* Sn3GeC2 in I-4m2: PBEsol N(E) within ~0.4 eV of EF 0.144 states/eV per atom, highest Gamma-point phonon wavenumber of the calculated cell 548.4 cm-1
* zinc selenide (ZnSe), at 1 GPa: HSE06 (remark: without LO-TO splitting) highest phonon wavenumber at q = 0 (without LO–TO splitting) 208 cm-1 [measured: ZnSe (zinc blende, F-43m) at ambient pressure: highest zone-centre phonon 205 cm⁻¹ (powder, 300 K, Raman scattering)]
* Zn3CdSe2STe in Cm: PET-MAD-S 1.6 (machine-learned potential) enthalpy of formation -0.8 eV/atom
* MoFe2AlN in P4/mmm: SevenNet-l3i5 (machine-learned potential) enthalpy of formation -0.3 eV/atom
* SnCs2BrI3 in Immm: r2SCAN (remark: without LO-TO splitting) highest phonon wavenumber at q = 0 (without LO–TO splitting) 88 cm-1
* AgCs3Br2 in I4/mmm: MS0 cell volume per atom 52 Å3/atom
* ZrHfS2Te2 in Cm: v2-sregTM N(E) within ~0.2 eV of EF 0.090 states/eV per atom
* Al5N2P3 in R3m: r2SCAN min. optical phonon freq. at Γ (imag. as negative) 79.43 cm-1
* Al3Cu3Ir2 in P-62m: r2SCAN ρph(300 K) in the ab plane 12.70 micro-ohm cm, phonon resistivity ρph parallel to c at room temperature 14.68 micro-ohm cm, λe-ph 0.301, electronic mean free path ℓ at room temperature 11.28 nm
* Al2GaSb3 in P31m: PBEsol (remark: without LO-TO splitting) highest phonon wavenumber at q = 0 (without LO–TO splitting) 315 cm-1
* TiBe5 in P6/mmm: HSE06 incompressibility 133 GPa
* thorium dioxide (ThO2) in Fm-3m: RS-DDH calculated Eg^dir 6.687 eV [measured: band gap 5.5 eV (approximate)]
* WV2Ta3 in Cmmm, on the lattice of Ta3Nb2W: r2SCAN min. optical phonon freq. at Γ (imag. as negative) 95.88 cm-1
* In5RhSc in P4/mmm: PET-OMAD-S (machine-learned potential) second-order elastic constant C44 36.70 GPa, VRH Poisson's ratio 0.315, longitudinal sound velocity vl (polycrystalline) 3.938 km/s, polycrystalline transverse sound velocity 2.048 km/s, θD from elastic constants 246.2 K
* Ba2GaSi5In2 in Amm2: r2SCAN (remark: doubtful: it includes the strain energy of another functional's geometry) mixing energy relative to BaGa3In and BaSi3In in the I4mm structure 8.376 meV/atom
* Zn3HgSe4 in R3m: LDA cell volume per atom 23 Å3/atom